Calculated properties

covellite CuS [P63/mmc], +1.2% uniaxial strain along [0001]
functional: r2SCAN+D3(BJ)
volume per atom: 17 Å3/atom
expt.: unstrained CuS (P63/mmc): volume = 16.82 Å³/atom (55 K, diffraction)

Cr3TiSi4 [R3]
functional: MACE-MPA-0 (machine-learned potential)
volume per atom: 13 Å3/atom

Hf2VN3 [Immm, no. 71], ferromagnetic
functional: PBEsol
volume per atom: 11 Å3/atom

WGeSi [I4mm, no. 107], (001) biaxial strain, ε = +0.5%
functional: revPBE
volume per atom: 15 Å3/atom

B1 InN, (001) biaxial strain, ε = +1.6%
functional: MACE-MPA-0 (machine-learned potential)
volume per atom: 13 Å3/atom
expt.: unstrained InN (P63mc): volume = 15.39 Å³/atom (diffraction)

Y3Cr3Co5Sn4 [P63mc]
functional: PBE
volume per atom: 18 Å3/atom

cubic Ag2O, (001) biaxial strain, ε = -2.4%
functional: PBEsol
volume per atom: 17 Å3/atom
expt.: unstrained Ag2O (Pn-3m): volume = 17.98 Å³/atom (diffraction)

SnGe3 [C2/m]
functional: GFN1-xTB (tight binding)
volume per atom: 26 Å3/atom

CdZnO2 [P-4m2], +1.2% biaxial strain in the (001) plane
functional: LDA
volume per atom: 13 Å3/atom

GeSi2 [P3m1, no. 156], ε_[0001] = -2%, uniaxial
functional: GFN1-xTB (tight binding)
volume per atom: 22 Å3/atom

Sb2TiAlO6 [Pmm2, no. 25]
functional: PET-OMat-S (machine-learned potential)
volume per atom: 13 Å3/atom

Cs2RbF3 [I4/mmm, no. 139], (110) biaxial strain, ε = +1.2%
functional: PBE
volume per atom: 28 Å3/atom